{"formula": "tetragonal GdCo₉Si₂", "sg": "I4₁/amd", "xc": "PET-OMat-S (machine-learned potential)", "arithmetic mean of the Voigt and Reuss shear moduli [GPa]": 75.50, "E_VRH [GPa]": 195.6, "C11 [GPa]": 263.4, "C12 [GPa]": 119.0, "C13 [GPa]": 100.5, "C33 [GPa]": 268.6}
{"formula": "monoclinic BaSrLaO₃", "sg": "C2/c", "xc": "MACE-MPA-0 (machine-learned potential)", "arithmetic mean of the Voigt and Reuss shear moduli [GPa]": 39.81, "E_VRH [GPa]": 98.80, "ω_max(Γ) of the simulation cell [cm-1]": 287.8, "excess enthalpy over a mechanical mixture of Immm Ba₂LaO₃ and Immm Sr₂LaO₃ [meV per atom]": 3.532, "ν_H": 0.241, "longitudinal sound velocity v_l (polycrystalline) [km s⁻¹]": 4.457}
{"formula": "cubic BaSnO₃", "sg": "Pm3̄m", "xc": "vdW-DF3-opt1", "arithmetic mean of the Voigt and Reuss shear moduli [GPa]": 96.87, "E_VRH [GPa]": 238.5, "ν_H": 0.231, "longitudinal sound velocity v_l (polycrystalline) [km s⁻¹]": 6.247, "polycrystalline shear wave velocity [km s⁻¹]": 3.694, "Θ_D (elastic) [K]": 502.8, "experimental value": "shear modulus 99.9 GPa (polycrystal, 95% dense, ultrasonic pulse-echo), Young's modulus 244 GPa (powder, ultrasonic pulse-echo), Poisson's ratio 0.22 (cubic, ceramic, 298 K, about 95% dense, derived from measured E and G), longitudinal speed of sound 6.373 km/s (polycrystal, 95% dense, ultrasonic pulse-echo), transverse speed of sound 3.82 km/s (polycrystal, 95% dense, 295 K, ultrasonic pulse-echo), Debye temperature 497 K (single crystal, calorimetric, flux-grown, undoped)"}
{"formula": "BaAgSi", "sg": "Immm", "xc": "PET-OMat-S (machine-learned potential)", "arithmetic mean of the Voigt and Reuss shear moduli [GPa]": 19.03, "E_VRH [GPa]": 49.38, "ν_H": 0.297, "longitudinal sound velocity v_l (polycrystalline) [km s⁻¹]": 3.517, "polycrystalline shear wave velocity [km s⁻¹]": 1.889, "Θ_D (elastic) [K]": 205.9}
{"formula": "tetragonal CaZn₃Al", "sg": "I4mm", "xc": "PET-MAD-S 1.6 (machine-learned potential)", "arithmetic mean of the Voigt and Reuss shear moduli [GPa]": 25.36, "E_VRH [GPa]": 66.76, "C11 [GPa]": 110.9, "C12 [GPa]": 17.43, "C13 [GPa]": 51.63, "C33 [GPa]": 81.82}
{"formula": "monoclinic IrCo₃Ni", "sg": "Cm", "xc": "PET-OMat-S (machine-learned potential)", "arithmetic mean of the Voigt and Reuss shear moduli [GPa]": 111.0, "E_VRH [GPa]": 283.8, "ν_H": 0.278, "longitudinal sound velocity v_l (polycrystalline) [km s⁻¹]": 5.499, "polycrystalline shear wave velocity [km s⁻¹]": 3.050, "Θ_D (elastic) [K]": 443.0}
{"formula": "Sc5AgSe4S4", "sg": "Imm2", "xc": "PET-OMat-S (machine-learned potential)", "arithmetic mean of the Voigt and Reuss shear moduli [GPa]": 18.69, "E_VRH [GPa]": 50.97, "ω_max(Γ) of the simulation cell [cm-1]": 338.1, "excess enthalpy over a mechanical mixture of F4̄3m Sc₅AgS₈ and F4̄3m Sc₅AgSe₈ [meV per atom]": 3.224, "ν_H": 0.364, "longitudinal sound velocity v_l (polycrystalline) [km s⁻¹]": 4.753}
{"formula": "BaIr2", "sg": "P4332", "xc": "SevenNet-l3i5 (machine-learned potential)", "arithmetic mean of the Voigt and Reuss shear moduli [GPa]": 15.36, "E_VRH [GPa]": 43.55, "C11 [GPa]": 98.91, "C12 [GPa]": 83.67, "C44 [GPa]": 24.46, "ν_H": 0.418}
{"formula": "monoclinic MgCdSSe", "sg": "Cm", "xc": "PET-OMAD-S (machine-learned potential)", "arithmetic mean of the Voigt and Reuss shear moduli [GPa]": 14.85, "E_VRH [GPa]": 40.72, "ν_H": 0.371, "longitudinal sound velocity v_l (polycrystalline) [km s⁻¹]": 4.218, "polycrystalline shear wave velocity [km s⁻¹]": 1.913, "Θ_D (elastic) [K]": 218.6}
{"formula": "monoclinic Ga₆PAs₂Sb₃", "sg": "Cm", "xc": "MACE-MPA-0 (machine-learned potential)", "arithmetic mean of the Voigt and Reuss shear moduli [GPa]": 28.98, "E_VRH [GPa]": 73.59, "ν_H": 0.270, "H_V (empirical estimate) [GPa]": 4.375, "longitudinal sound velocity v_l (polycrystalline) [km s⁻¹]": 4.236, "polycrystalline shear wave velocity [km s⁻¹]": 2.378}
{"formula": "trigonal In₃SeF₇", "sg": "P3m1", "xc": "PET-MAD-S 1.6+D3(BJ) (machine-learned potential)", "arithmetic mean of the Voigt and Reuss shear moduli [GPa]": 7.82, "E_VRH [GPa]": 20.70, "C11 [GPa]": 74.97, "C12 [GPa]": 27.84, "C13 [GPa]": 3.03, "C33 [GPa]": 15.83}
{"formula": "monoclinic MoInO₄", "sg": "C2/c", "xc": "MACE-MPA-0 (machine-learned potential)", "arithmetic mean of the Voigt and Reuss shear moduli [GPa]": 44.84, "E_VRH [GPa]": 120.2, "ν_H": 0.340, "longitudinal sound velocity v_l (polycrystalline) [km s⁻¹]": 5.438, "polycrystalline shear wave velocity [km s⁻¹]": 2.679, "Θ_D (elastic) [K]": 389.3}
{"formula": "monoclinic Mg₃Hf₂TaN₆", "sg": "C2/m", "xc": "PET-MAD-S 1.6 (machine-learned potential)", "arithmetic mean of the Voigt and Reuss shear moduli [GPa]": 145.1, "E_VRH [GPa]": 349.8, "ν_H": 0.206, "longitudinal sound velocity v_l (polycrystalline) [km s⁻¹]": 6.667, "polycrystalline shear wave velocity [km s⁻¹]": 4.058, "Θ_D (elastic) [K]": 601.7}
{"formula": "Y12SiGeTe6Se4", "sg": "C2/m", "xc": "PET-MAD-S 1.6 (machine-learned potential)", "arithmetic mean of the Voigt and Reuss shear moduli [GPa]": 31.50, "E_VRH [GPa]": 80.62, "ω_max(Γ) of the simulation cell [cm-1]": 328.7, "excess enthalpy over a mechanical mixture of C2/m Y₆SiTe₃Se₂ and C2/m Y₆GeTe₃Se₂ [meV per atom]": -0.439, "ν_H": 0.280, "longitudinal sound velocity v_l (polycrystalline) [km s⁻¹]": 4.222}
{"formula": "monoclinic Fe₄ZnGa", "sg": "C2/m", "xc": "PET-OMat-S (machine-learned potential)", "arithmetic mean of the Voigt and Reuss shear moduli [GPa]": 60.17, "E_VRH [GPa]": 157.7, "ν_H": 0.311, "longitudinal sound velocity v_l (polycrystalline) [km s⁻¹]": 5.209, "polycrystalline shear wave velocity [km s⁻¹]": 2.729, "Θ_D (elastic) [K]": 393.9}
{"formula": "rhombohedral Pt₄Au₄MgAg₇", "sg": "R3m", "xc": "EAM (force field)", "arithmetic mean of the Voigt and Reuss shear moduli [GPa]": 38.13, "E_VRH [GPa]": 105.2, "ω_max(Γ) of the simulation cell [cm-1]": 366.4, "ν_H": 0.380, "longitudinal sound velocity v_l (polycrystalline) [km s⁻¹]": 3.622, "polycrystalline shear wave velocity [km s⁻¹]": 1.596}
{"formula": "tetragonal La₃LuO₄Bi₄S₈", "sg": "I4mm", "xc": "SevenNet-0+D3(BJ) (machine-learned potential)", "arithmetic mean of the Voigt and Reuss shear moduli [GPa]": 24.11, "E_VRH [GPa]": 64.99, "ω_max(Γ) of the simulation cell [cm-1]": 553.7, "excess enthalpy over a mechanical mixture of P4/nmm LuOBiS₂ and P4/nmm LaOBiS₂ [meV per atom]": 6.232, "ν_H": 0.348}
{"formula": "tetragonal ZrTi₅Fe₄Cu₂", "sg": "I4/mmm", "xc": "PET-OMat-S (machine-learned potential)", "arithmetic mean of the Voigt and Reuss shear moduli [GPa]": 52.55, "E_VRH [GPa]": 140.5, "ω_max(Γ) of the simulation cell [cm-1]": 281.8, "excess enthalpy over a mechanical mixture of P4/mmm Zr₃Fe₂Cu and P4/mmm Ti₃Fe₂Cu [meV per atom]": 32.20, "ν_H": 0.337, "longitudinal sound velocity v_l (polycrystalline) [km s⁻¹]": 5.623}
{"formula": "monoclinic Hg₆SeSTe₄", "sg": "Cm", "xc": "Stillinger-Weber (force field)", "arithmetic mean of the Voigt and Reuss shear moduli [GPa]": 15.91, "E_VRH [GPa]": 42.87, "ω_max(Γ) of the simulation cell [cm-1]": 322.9, "excess enthalpy over a mechanical mixture of Cm Hg₃SeTe₂ and Cm Hg₃STe₂ [meV per atom]": 0.356, "ν_H": 0.348, "longitudinal sound velocity v_l (polycrystalline) [km s⁻¹]": 2.898}
{"formula": "rhombohedral Cd₄AlGa₃Bi₄Te₄", "sg": "R3m", "xc": "SevenNet-0 (machine-learned potential)", "arithmetic mean of the Voigt and Reuss shear moduli [GPa]": 10.00, "E_VRH [GPa]": 27.24, "C11 [GPa]": 46.81, "C12 [GPa]": 25.72, "C13 [GPa]": 24.23, "C33 [GPa]": 53.60}
{"formula": "monoclinic Fr₈Hg₂AsP₃", "sg": "Pm", "xc": "PET-MAD-S 1.6 (machine-learned potential)", "arithmetic mean of the Voigt and Reuss shear moduli [GPa]": 6.61, "E_VRH [GPa]": 17.45, "ω_max(Γ) of the simulation cell [cm-1]": 335.6, "excess enthalpy over a mechanical mixture of R3̄m Fr₄HgP₂ and R3̄m Fr₄HgAs₂ [meV per atom]": -0.452, "ν_H": 0.320, "longitudinal sound velocity v_l (polycrystalline) [km s⁻¹]": 2.025}
{"formula": "rhombohedral MgSnP", "sg": "R3̄m", "xc": "PET-MAD-S 1.6 (machine-learned potential)", "arithmetic mean of the Voigt and Reuss shear moduli [GPa]": 26.57, "E_VRH [GPa]": 68.21, "C11 [GPa]": 91.85, "C12 [GPa]": 41.30, "C13 [GPa]": 19.71, "C33 [GPa]": 128.3}
{"formula": "Bi8Te3", "sg": "R-3m", "xc": "GFN1-xTB (tight binding)", "arithmetic mean of the Voigt and Reuss shear moduli [GPa]": 29.43, "E_VRH [GPa]": 77.37, "C11 [GPa]": 107.1, "C12 [GPa]": 43.64, "C13 [GPa]": 60.38, "C33 [GPa]": 83.59}
{"formula": "tetragonal Y₅CuGa₄", "sg": "P4/mmm", "xc": "PET-OMAD-S (machine-learned potential)", "arithmetic mean of the Voigt and Reuss shear moduli [GPa]": 31.53, "E_VRH [GPa]": 81.86, "C11 [GPa]": 95.12, "C12 [GPa]": 47.81, "C13 [GPa]": 59.68, "C33 [GPa]": 84.32}